CHGNet 0.3.0 (machine-learned potential) gives BaO6SrTi2 [P4mm] a cell volume per atom of 13 Å³/atom.
TASK predicts that MoSSe [P63mc] (+0.8% uniaxial strain along [1-100]) has a hole effective mass mh* harmonically averaged over directions of 0.697 m0.
GGA-PBE gives CoCu [P3m1] (under biaxial strain of -0.75% in the (0001) plane) a cell volume per atom of 11 Å³/atom.
SevenNet-l3i5 (machine-learned potential) gives CoPtNi6 [P4/mmm] a formation energy from the elements of 0.0 eV atom⁻¹.
Experimentally, TeZn (F-43m) has a highest zone-centre phonon of 176.8 cm⁻¹ (inelastic neutron scattering at room temperature). LDA predicts that wurtzite TeZn (remark: without LO-TO splitting) has a highest optical phonon frequency at Γ of 191 cm-1.
PBE+D3(BJ) predicts that BiS2Se2Ta [P3m1] (under 4.5 GPa pressure) has a (V − V0)/V0 of -8.575 %.
LDA gives CoNiSn2 [Pmm2] (+2.4% strain applied along the [100] axis) a calculated bandgap energy of 0.0 eV.
GGA-PBE predicts that CoIr2NiSi4 [Pm] (under biaxial strain of -0.5% in the (001) plane) has a cell volume per atom of 13 Å³/atom.
WC gives a nanosheet of S2Sn (-0.8% uniaxial strain along the shortest lattice vector) an ionisation energy of 6.7 eV.
AM05 predicts that Hf2KO6Sc [Amm2] (under 2.5 GPa pressure) has a hole effective mass mh* harmonically averaged over directions of 1.742 m0.
Measurements on unstrained NSc (rock-salt, Fm-3m) find a smallest direct gap of 2.1 eV. MS2 gives rock-salt NSc (in the HfN lattice) a calculated Eg^dir of 1.214 eV.
GGA-PBE predicts that Fe3Co2Ni [P4/mmm] (+3% biaxial strain in the (001) plane) has an electronic density of states near the Fermi level (within about 0.2 eV) of 1.036 states/eV per atom, a spin polarization near EF of -71.22 %, a maximum atom-resolved spin moment of 2.767 Bohr magnetons, an E(ε) − E(0) of 9.084 meV/atom and an average of the two in-plane principal stresses (tension taken as positive) of 4.395 GPa.